Calculated properties

indium monotelluride (InTe) (#194); PBEsol+D3(BJ) (remark: doubtful: the gap is so narrow that the bands may be crossed or inverted); calculated VBM–CBM gap 0.12 eV [experiment: InTe (P63/mmc): band gap 2.1 eV (film, 1 layer, scanning tunnelling spectroscopy)]
Mo1 O12 W3 (#75), -0.5% biaxial strain in the (001) plane; DFT (PBE); calculated VBM–CBM gap 0.63 eV
PZT 50/50 (Pb2ZrTiO6) (#225), on the lattice of Ba2ZrTiO6; DFT (PBE); calculated VBM–CBM gap 2.32 eV
Cd1 Sb2 Sn1 (#160), +1.5% uniaxial strain along [1-100]; DFT (r2SCAN); calculated VBM–CBM gap 0.00 eV
P4 Ta1 (#123); DFT (r2SCAN); calculated VBM–CBM gap 0.00 eV
Al3Ga2P3As2 (R3m); LAK; calculated VBM–CBM gap 1.98 eV
Cd2 Sb2 Te5 (#164); HSE06+D3(BJ) (remark: doubtful: the step to a band edge, which was taken from another method's bands, may not hold here); calculated VBM–CBM gap 0.00 eV
Bi2 Ge2 Te5 (#160), +0.75% biaxial strain in the (0001) plane; rev-vdW-DF2; calculated VBM–CBM gap 0.29 eV
Mo3 O12 W1 (#6), +2.4% uniaxial strain along [100]; HSE06@PBE; calculated VBM–CBM gap 3.42 eV
S1 Se1 W1 (#164), +1.5% uniaxial strain along [11-20]; optB88-vdW; calculated VBM–CBM gap 0.83 eV [experiment: S1 Se1 W1 (P3m1): optical gap 1.9 eV (film, 1 layer, 0 K, photoluminescence)]
Mn1 Pd1 (#194); DFT (PBE) (remark: not the ground state); calculated VBM–CBM gap 0.00 eV [experiment: Mn1 Pd1 (P4/mmm): band gap 0 eV (metallic, no gap)]
Hf5 N8 Zr3 (#8), -1% uniaxial strain along [010]; DFT (PBEsol); calculated VBM–CBM gap 0.00 eV
Mo1 Se2 Te6 W3 (#6), -4.5% biaxial strain in the (001) plane, other dimensions held; DFT-LDA; calculated VBM–CBM gap 0.00 eV
β-silicon nitride, started as P63; DFT (PBEsol); calculated VBM–CBM gap 4.17 eV [experiment: Si3N4 (amorphous): band gap 5.0 eV (298 K)]
Ge1 Hf2 O6 (#21), +0.5% biaxial strain in the (100) plane; r2SCAN+rVV10; calculated VBM–CBM gap 4.75 eV
Cd1 Hg2 Te4 Zn1 (#25), +2.4% uniaxial strain along [001]; DFT (r2SCAN) (remark: doubtful); calculated VBM–CBM gap 0.29 eV
sodium tetrachloroindate (NaInCl4) (#166); RPBE; calculated VBM–CBM gap 1.87 eV
Ge1 Si6 Sn1 (#1); PBE0@PBE; calculated VBM–CBM gap 1.44 eV
boron phosphide (BP) (#216), on the lattice of BAs; GW (G₀W₀@PBE); calculated VBM–CBM gap 2.15 eV [experiment: unstrained BP (zinc blende, F-43m): band gap 2.02 eV (single crystal, 298 K, indirect, photo-emf at Au contact)]
Ga3 N1 P2 (#9), -2.4% uniaxial strain along [010], other dimensions held; DFT (PBEsol); calculated VBM–CBM gap 1.05 eV
Ca2ZrTiO6 (P4mm); DFT (PBE); calculated VBM–CBM gap 3.08 eV
Ga4Al4P7As (P3m1), +0.5% uniaxial strain along [0001]; GLLB-SC; calculated VBM–CBM gap 1.94 eV
GeSi5 (P3m1); hybrid DFT (HSE06); calculated VBM–CBM gap 1.16 eV
S1 Se1 Sn1 (#8); r2SCAN+D3(BJ); calculated VBM–CBM gap 1.07 eV [experiment: S1 Se1 Sn1 (alloy, P-3m1): band gap 1.59 eV (nanostructure, diffuse reflectance)]